At the PBEsol level, cadmium hexafluorozirconate (CdZrF6) in P-31c (-0.5% biaxial strain in the (0001) plane) shows an atomic volume of 16.2 Å^3/atom.
At the r2SCAN level, Hf4SiC3 in P63/mmc shows an atomic volume of 14.0 Å^3/atom.
At the HSE06 level, CaAgAsS4 in C2 shows an atomic volume of 26.8 Å^3/atom.
At the PET-OMAD-S (machine-learned potential) level, ZrZnPbAl in Pmmm shows an atomic volume of 19.1 Å^3/atom.
At the MACE-MPA-0 (machine-learned potential) level, V2WO8 in Cmm2 shows an atomic volume of 13.4 Å^3/atom.
At the CHGNet 0.3.0 (machine-learned potential) level, MnP-type vanadium monosulfide (-1.6% biaxial strain in the (010) plane) shows an atomic volume of 13.4 Å^3/atom. When unstrained VS (Pnma) is measured, the volume is 14.11 Å³/atom (diffraction).
According to PET-OMat-S+D3(BJ) (machine-learned potential), C2H7NS in Cc (at 4.5 GPa) has an atomic volume of 7.7 Å^3/atom. In the lab, C2H7NS (Cc) at ambient pressure shows a volume of 9.54 Å³/atom (193 K, diffraction).
At the r2SCAN level, Zn8Ag3 in C2/m shows an atomic volume of 14.8 Å^3/atom.
At the EAM (force field) level, Mo15Ta in Pm-3m shows an atomic volume of 15.7 Å^3/atom.
At the r2SCAN level, Cu4ZrMg2Ge in P4/mmm shows an atomic volume of 15.3 Å^3/atom.
According to PBEsol, TlOsBr6 in R-3m has an atomic volume of 29.7 Å^3/atom.
At the WC level, MgAu2Ga in P63/mmc (+1% biaxial strain in the (11-20) plane) shows an atomic volume of 18.3 Å^3/atom. As measured, unstrained MgAu2Ga (P63/mmc) has a volume of 17.91 Å³/atom (297 K, diffraction).